According to PET-OMAD-S (machine-learned potential), hafnium silicon telluride (HfSiTe) [P4/nmm] has a volume of 21.3 Å³/atom. As measured, it has a volume of 21.84 Å³/atom (diffraction).